compound & space group & system & functional & remark & result & lab value \\
\hline
Bi2Sb4Te9 & P-3m1 & biaxial ε_∥ = -3%, (0001) plane & PBE+D3(BJ) & - & cell volume per atom 31.0 A^3/atom & - \\
Ca3SeTe2 & P-6m2 & - & r2SCAN & - & computed electronic band gap 2.03 eV & - \\
La2BiAlO6 & P-6m2 & - & RPBE & - & cell volume per atom 16.7 A^3/atom & - \\
lithium zinc antimonide & P4/nmm & - & rSCAN & doubtful & electronic DOS in a window of about ±0.2 eV centered on the Fermi energy 0.046 states/eV per atom & - \\
ordered GeSe0.5Te0.5 & - & two-dimensional crystal, uniaxially strained in-plane by +2%, normal to a shortest lattice vector, remaining dimensions unchanged & r2SCAN+rVV10 & - & computed direct gap E_g,dir 0.883 eV & - \\
2H-WSSe & P63mc & [1-100]–[11-20] shear strain: +1.5% & GFN1-xTB (tight binding) & - & computed direct gap E_g,dir 2.075 eV & WSSe (alloy, P63/mmc): optical gap 1.77 eV (1 layer, micro-photoluminescence peak) \\
Au2In & P63/mmc & - & r2SCAN & doubtful: it includes the strain energy of another functional's geometry & formation energy from the elements -0.11 eV per atom & - \\
ordered Hf0.5Ti0.5O2 & Pc & - & MACE-MPA-0 (machine-learned potential) & - & formation energy from the elements -3.45 eV per atom & HfTiO4 (orthorhombic alpha-PbO2 type, disordered, Pbcn): formation enthalpy -2034 kJ/mol (powder, 298 K, oxide-melt solution calorimetry with tabulated oxide enthalpies) \\